First-principles data

Task: estimate the r2SCAN meta-GGA result for HfPd5Pt6 in P2/m, No. 10.
Answer: shear modulus μ 70.2 GPa, elastic modulus (E) 191 GPa, Poisson's ratio 0.36, volumetric mass density 16.9 g/cc, bulk modulus B 225 GPa and universal anisotropy index A^U 0.76

Experiment gives Ti3SiC2 (P63/mmc) a shear modulus of 143.8 GPa, a Young's modulus of 320 GPa (approximate value), a Poisson's ratio of 0.2, a density of 4.53 g/cm³ (ceramic) and a bulk modulus of 206 GPa (MAX phase).
Q: What does r2SCAN meta-GGA give for Ti3SiC2 in P63/mmc?
A: The shear modulus μ is 148 GPa, the elastic modulus (E) is 354 GPa, the Poisson's ratio is 0.20, the volumetric mass density is 4.51 g/cc, the bulk modulus B is 193 GPa and the universal anisotropy index A^U is 0.02.

Q: What does r2SCAN meta-GGA give for ScCo3C in Pm-3m?
A: The shear modulus μ is 91.6 GPa, the elastic modulus (E) is 234 GPa, the Poisson's ratio is 0.28, the volumetric mass density is 6.90 g/cc, the bulk modulus B is 174 GPa and the universal anisotropy index A^U is 0.65.

Q: What does r2SCAN meta-GGA give for Ca2Rh3As in R-3m, No. 166?
A: The shear modulus μ is 50.8 GPa, the elastic modulus (E) is 135 GPa, the Poisson's ratio is 0.32, the volumetric mass density is 7.34 g/cc, the bulk modulus B is 126 GPa and the universal anisotropy index A^U is 0.63.